First-principles data

compound  symmetry  case  expt.  functional  remark  result
(101̄0) Lu₃Pt₄ surface  R3̄, No. 148  -  -  r²SCAN+rVV10  -  work function 3.6 eV
Nb₁₀Ge₇  P3̄1m, No. 162  interstitial S atom  -  r²SCAN  with the framework broken  S–host binding energy for a single guest atom 1.09 eV
NbSi₂  Cmcm, No. 63  -  NbSi2 (hexagonal, P6222): density 5.5 g/cm³  r²SCAN  -  volumetric mass density 5.50 g cm⁻³; atomisation energy per atom 5.65 eV atom⁻¹; Fermi-level density of states 0.384 per eV per atom
TiV₂O₄  Cmmm, No. 65  -  -  r²SCAN+U  -  largest local moment 2.11 μB; net magnetization 0.00 T; energy advantage of parallel spin alignment over the best alternative arrangement -213.2 meV per magnetic atom
Mn₂V₃O₈  C2/m, No. 12  -  -  r²SCAN+U  -  largest local moment 4.15 μB; net magnetization 0.00 T; energy advantage of parallel spin alignment over the best alternative arrangement -3 meV per magnetic atom
La2CrO6  C2/c  -  band gap 2.39 eV (powder, diffuse reflectance absorption edge)  HSE06  -  calculated min. direct gap 3.56 eV; volumetric mass density 5.52 g cm⁻³; E_hull (compound itself excluded from the hull) -28 meV atom⁻¹
Sr₅Ag₂O₈  I4/mmm, No. 139  -  -  r²SCAN  -  shear modulus 40 GPa; elastic modulus (E) 106 GPa
Cu2Cd2In  P-3m1  (10-10) surface  -  r²SCAN  -  surface formation energy 1.0 J m⁻²
(110) Cu₂Al₂Te₃S surface  C2, No. 5  -  -  band alignment (HSE06, as a correction to r²SCAN+rVV10)  from the mean of two faces 0.4 eV apart  HSE06 limiting barrier height for carriers from CdTe -0.14 eV; VBO for holes coming from CdTe (HSE06, most stable face) -0.14 eV; HSE06 conduction band offset relative to CdTe for the most stable surface 0.62 eV
HfZn2Ge  P4/mmm  -  -  r²SCAN  -  volumetric mass density 9.88 g cm⁻³; E_hull (compound itself excluded from the hull) 36 meV atom⁻¹; atomisation energy per atom 3.62 eV atom⁻¹; Fermi-level density of states 0.34 per eV per atom
KSc₄Te₆  Cmcm, No. 63  -  -  r²SCAN+rVV10  -  formation energy -1.4 eV atom⁻¹
Sr5Si3  I4/mcm  (102) surface  -  r²SCAN  -  surface formation energy 0.7 J m⁻²